crystal, space group, case, experiment, theory, remark, result
GaPdZrLi, F-43m, -, -, DFT (LDA), without LO-TO splitting, highest phonon wavenumber at q = 0 (without LO–TO splitting) 402 1/cm
LiNaSe, F-43m, -, -, B3PW91, -, calculated lowest direct band-gap energy E_dir 3.850 eV
NbTi2CN2, Imm2, -, -, LDA (VWN), -, calculated band-gap energy 0.00 eV
Ge5Si2C, Cmm2, -, -, DFT (r2SCAN), -, a 7.495 Å; lattice parameter b 7.561 Å; c-axis length 5.321 Å; ρ 4.750 g/cc; mean nearest-neighbor separation 2.177 Å; shortest C–neighbor distance in the first coordination shell 2.008 Å
ordered Hg0.75Zn0.25Se0.5Te0.5, R3m, -, -, DFT-PBEsol, -, volume 30.0 A^3/atom
PbZnSn4S2Te4, Cm, -, -, DFT (r2SCAN), -, bulk modulus B 22 GPa
Ni2CuLa2, Immm, -, -, PET-OMat-S (machine-learned potential), without LO-TO splitting, highest phonon wavenumber at q = 0 (without LO–TO splitting) 182 1/cm
RhV, P2/m, -, RhV (P4/mmm): volume 13.58 Å³/atom (diffraction), optB88-vdW, -, volume 13.6 A^3/atom
δ-Al3Pd2, -, at 3 GPa, -, DFT (r2SCAN), -, calculated band-gap energy 0.00 eV
Al2InPAs2, I-4m2, at 3 GPa, -, DFT (r2SCAN), -, "minimum optical phonon frequency ω_min at the Γ point (imaginary modes negative) 66.03 1/cm; isotropic average of the lattice thermal conductivity tensor at 300 K 22.01 W/m-K; basal-plane (⊥ c) lattice thermal conductivity at T = 300 K 25.69 W/m-K; κl,avg (300 K, no isotope scattering) 22.05 W/m-K"
CuH2N, P-421m, -, -, r²SCAN+D3(BJ), doubtful, c-axis length 4.867 Å
HfTaAsP, P-6m2, -, -, MACE-MPA-0 (machine-learned potential), -, bulk modulus B 143 GPa
RuFe2Nb9, C2/m, -, -, DFT (r2SCAN), -, average DOS within approximately ±0.4 eV of the Fermi level 0.684 states/eV per atom; isotropic shear modulus μ (Hill approximation) 77.84 GPa; isotropic Young's modulus in the Voigt–Reuss–Hill (VRH) scheme 207.0 GPa; frequency of the highest optical mode at Γ in the computed cell 269.2 1/cm; mixing enthalpy with respect to P4/mmm Nb3Ru and P4/mmm Nb3Fe 38.09 meV/atom; Poisson's ratio from the Hill-averaged bulk and shear moduli 0.330
CdSe (cadmium selenide), R3m, -1% uniaxial strain along [1-100], -, DFT-PBEsol, without LO-TO splitting, highest phonon wavenumber at q = 0 (without LO–TO splitting) 197 1/cm
AgIn3La2S8, Imm2, -, -, hybrid DFT (HSE06), -, volume 25.9 A^3/atom
Rh2Re, Cmcm, "+2% biaxial strain in the (010) plane, other dimensions held", -, hybrid DFT (HSE06), -, average DOS within approximately ±0.2 eV of the Fermi level 0.480 states/eV per atom; elastic strain energy 27.36 meV/atom; average in-plane stress (tensile positive) 15.24 GPa
SnHgAu2SSe3, Cm, -, -, DFT-PBEsol, -, volume 25.8 A^3/atom
CoNiTa, P63/mmc, on the lattice of TaIrCo, -, DFT-PBEsol, -, magnetic moment 0.00 Bohr magnetons per atom
SnCuPdPt, I-4m2, -, -, DFT-PBEsol, -, average DOS within approximately ±0.2 eV of the Fermi level 0.322 states/eV per atom; avg. Fermi velocity vF 8.153 10⁵ m/s; isotropic shear modulus μ (Hill approximation) 49.81 GPa; isotropic Young's modulus in the Voigt–Reuss–Hill (VRH) scheme 137.1 GPa; C11 228.8 GPa; C12 151.7 GPa
Ni6VTa, Cmmm, -, -, MN15-L, -, average DOS within approximately ±0.2 eV of the Fermi level 0.486 states/eV per atom
Sr4SSe3, P4/mmm, -, -, BLYP, -, volume 32.0 A^3/atom
InAl3AsSb3, Cm, at 2 GPa, -, hybrid DFT (HSE06), without LO-TO splitting, highest phonon wavenumber at q = 0 (without LO–TO splitting) 365 1/cm
AlLaSe2, Pmn21, -, -, TM, -, formation enthalpy -1.38 eV atom⁻¹
Ba4O3F, Pm-3m, -, -, DFT-PBEsol, -, Poisson's ratio from the Hill-averaged bulk and shear moduli 0.289; polycrystalline longitudinal elastic wave velocity vl 4.425 km/s; aggregate shear-wave velocity VS 2.409 km/s; θD from elastic constants 292.6 K
MgCd2S2Te, P3m1, -, -, DFT (r2SCAN), -, orientationally averaged effective hole mass (harmonic average) 0.318 m₀
Zn6Zr2Sc, P6/mmm, -, -, DFT-PBEsol, -, formation enthalpy -0.34 eV atom⁻¹
HgCu2SiSTe3, Cm, -, -, hybrid DFT (HSE06), -, orientationally averaged effective hole mass (harmonic average) 0.250 m₀
Ga3Al3N5As, P3m1, -, -, DFT-PBEsol, -, bulk modulus B 146 GPa
WGe2 (tungsten digermanide), Fddd, -, "WGe2 (MoSi2 type, I4/mmm): density 12.1 g/cm³ (X-ray density, Ge-rich limit of homogeneity range, X-ray powder diffraction)", DFT (r2SCAN), -, ρ 12.05 g/cc; mean nearest-neighbor separation 2.656 Å; a 4.777 Å; lattice parameter b 8.347 Å; c-axis length 9.100 Å; mean distance between the tungsten site and the 10 closest atoms 2.729 Å
AlMgB4, Immm, -, -, DFT (r2SCAN), -, bulk resistivity at room temperature 4.1 μΩ·cm
GaGeSb, R-3m, -, -, hybrid DFT (HSE06), -, formation enthalpy -0.07 eV atom⁻¹
Pb3SnGe8, Cm, -, -, MACE-MPA-0 (machine-learned potential), -, formation enthalpy 0.15 eV atom⁻¹